DFT results

Formula, Space group, System, Theory, Result, lab value
Co₃ZnC, "Pm3̄m, cubic", "Cd_Zn center, 25% Cd-doped", GGA-PBEsol, cell parameter a 3.707 Å; average bond length at the dopant site (12 nearest neighbors) 2.672 Å; ΔV/V (per-atom volumes) 1.917 %, -
Sr2Cu3InSn4, P-4m2, "Li substituting for Cu (5-fold site), 1 in 12", r²SCAN, cell parameter a 4.510 Å; unit-cell parameter c 11.64 Å; average bond length at the dopant site (5 nearest neighbors) 2.745 Å; ΔV/V (per-atom volumes) 0.558 %, -
FrLiHgS₂, "I4̄m2, tetragonal", -, r²SCAN, cell parameter a 4.295 Å; unit-cell parameter c 14.50 Å, -
GaGe₂Sb, "I4̄2d, tetragonal", -, r²SCAN, cell parameter a 5.917 Å; unit-cell parameter c 11.89 Å; density 5.371 g/cm^3; mean nearest-neighbor separation 2.520 Å; average bond length from Ga to its 4 closest atoms 2.470 Å, -
Co2Pt2Cu, Imm2, -, GGA-PBEsol, cell parameter a 2.651 Å; lattice parameter b 3.586 Å; unit-cell parameter c 13.34 Å; density 14.97 g/cm^3; mean nearest-neighbor separation 2.481 Å; shortest interatomic contact 2.420 Å, -
chalcopyrite magnesium silicon diphosphide, -, "Sc_Mg center, sublattice concentration 1/16", r²SCAN, cell parameter a 5.742 Å; unit-cell parameter c 10.14 Å; average bond length at the dopant site (4 nearest neighbors) 2.583 Å; ΔV/V (per-atom volumes) 0.147 %, -
MgCu₂SiSe₄, "Pmn2₁, orthorhombic", "Ge_Si center, sublattice concentration 1/4", HSE, cell parameter a 8.004 Å; lattice parameter b 6.854 Å; unit-cell parameter c 6.552 Å; average bond length at the dopant site (4 nearest neighbors) 2.375 Å; ΔV/V (per-atom volumes) 0.745 %, -
Ba₃Cu₂O₆, "I4/mmm, tetragonal", -, GGA-PBEsol, cell parameter a 3.917 Å; unit-cell parameter c 21.18 Å; density 6.492 g/cm^3; mean nearest-neighbor separation 2.159 Å; shortest interatomic contact 1.963 Å, -
TiPt₂S₅Se, "P3m1, trigonal", "In_Pt center (site 2 of 2), 25% In-doped", r2SCAN+D3(BJ), cell parameter a 3.548 Å; unit-cell parameter c 16.22 Å; average bond length at the dopant site (6 nearest neighbors) 2.572 Å; ΔV/V (per-atom volumes) 1.142 %, -
LaNiGeN, "P4/nmm, tetragonal", -, r²SCAN, cell parameter a 3.852 Å; unit-cell parameter c 8.638 Å, -
ZrRhZnIn, F-43m, -, r²SCAN, cell parameter a 6.508 Å, -
TaNi₆Ga, "P4/mmm, tetragonal", -, r²SCAN, cell parameter a 3.602 Å; unit-cell parameter c 7.106 Å; density 10.86 g/cm^3; mean nearest-neighbor separation 2.520 Å; average bond length from Ta to its 12 closest atoms 2.548 Å, -
Sc₈P₃S₄O, "R3̄m, rhombohedral", "C_P center, sublattice concentration 1/6", r²SCAN, cell parameter a 7.234 Å; unit-cell parameter c 17.97 Å; average bond length at the dopant site (6 nearest neighbors) 2.335 Å; ΔV/V (per-atom volumes) -2.070 %, -
Sr2Pd2Ag, P4/mbm, "Pt substituting for Pd, 1 in 12", r²SCAN, cell parameter a 7.620 Å; unit-cell parameter c 4.248 Å; average bond length at the dopant site (9 nearest neighbors) 3.032 Å; ΔV/V (per-atom volumes) -0.114 %, -
gamma-Ba₄Ta₂O₉, "P6₃/m, hexagonal", "Bi_Ta center, sublattice concentration 1/4", r²SCAN, cell parameter a 6.136 Å; unit-cell parameter c 16.61 Å; average bond length at the dopant site (3 nearest neighbors) 2.041 Å; ΔV/V (per-atom volumes) 1.706 %, -
Cu3TaS3Te, R3m, "Mn substituting for Cu, 1 in 12", r²SCAN, cell parameter a 8.101 Å; unit-cell parameter c 9.400 Å; average bond length at the dopant site (6 nearest neighbors) 2.610 Å; ΔV/V (per-atom volumes) 0.770 %, -
LaPdMnGe₂, "I4̄m2, tetragonal", -, GGA-PBEsol, cell parameter a 4.238 Å; unit-cell parameter c 10.40 Å, -
Ba₂AgO₃, "Immm, orthorhombic", "Na_Ag center, sublattice concentration 1/5", r²SCAN, cell parameter a 3.745 Å; lattice parameter b 4.275 Å; unit-cell parameter c 13.62 Å; average bond length at the dopant site (4 nearest neighbors) 2.269 Å; ΔV/V (per-atom volumes) -0.020 %, -
Ba₅Sr₄, "I4/mmm, tetragonal", -, r²SCAN, cell parameter a 14.78 Å; unit-cell parameter c 5.011 Å, -
MgZn₃S₂Te₂, "Pm, monoclinic", "As_Te center (next to 2 Mg and 2 Zn), 12.5% As-doped", r²SCAN, cell parameter a 6.667 Å; lattice parameter b 3.998 Å; unit-cell parameter c 7.288 Å; average bond length at the dopant site (4 nearest neighbors) 2.478 Å; ΔV/V (per-atom volumes) -1.829 %, -
WMoSeTe3, P3m1, -, r2SCAN+rVV10, cell parameter a 3.474 Å; unit-cell parameter c 27.92 Å, -
VMo₄, "R3̄m, rhombohedral", -, r²SCAN, cell parameter a 4.408 Å; unit-cell parameter c 13.48 Å, -
In₂Ga₂Al₃Sb₇, "P1, triclinic", -, r²SCAN, cell parameter a 4.433 Å; lattice parameter b 7.671 Å; unit-cell parameter c 13.31 Å, -
Pt₅S₄Se₅Te, "P3m1, trigonal", -, r2SCAN+D3(BJ), cell parameter a 3.684 Å; unit-cell parameter c 25.97 Å, -
MnFePt3Ni3, P-4m2, "Cr substituting for Mn, 1 in 4", GGA-PBEsol, cell parameter a 3.692 Å; unit-cell parameter c 7.443 Å; average bond length at the dopant site (12 nearest neighbors) 2.659 Å; ΔV/V (per-atom volumes) -0.113 %, -
Sc₄SbTe₃, "C2/m, monoclinic", -, r²SCAN, cell parameter a 8.352 Å; lattice parameter b 11.79 Å; unit-cell parameter c 4.157 Å, -
MgFePd₆, "P4/mmm, tetragonal", "In_Mg center, sublattice concentration 1/4", GGA-PBEsol, cell parameter a 3.871 Å; unit-cell parameter c 7.749 Å; average bond length at the dopant site (12 nearest neighbors) 2.786 Å; ΔV/V (per-atom volumes) 0.673 %, -
Pd₃In, "Pm3̄m, cubic", "Sn_In center, sublattice concentration 1/8", r²SCAN, cell parameter a 3.999 Å; average bond length at the dopant site (12 nearest neighbors) 2.820 Å; ΔV/V (per-atom volumes) 0.011 %, -
RbYS₂, "R3̄m, rhombohedral", -, r²SCAN, cell parameter a 4.066 Å; unit-cell parameter c 22.97 Å, "a = 4.044, c = 22.827 Å (302 K, diffraction)"
TiTaC₂, "P4mm, tetragonal", "Nb_Ta center (site 1 of 3), sublattice concentration 1/12", r²SCAN, cell parameter a 3.117 Å; unit-cell parameter c 13.18 Å; average bond length at the dopant site (6 nearest neighbors) 2.223 Å; ΔV/V (per-atom volumes) 0.059 %, -
Ti5In2, C2/m, -, r²SCAN, cell parameter a 9.831 Å; lattice parameter b 3.899 Å; unit-cell parameter c 6.678 Å, -
Hf3Rh2Co, P4/mmm, -, GGA-PBEsol, cell parameter a 3.134 Å; unit-cell parameter c 9.926 Å, -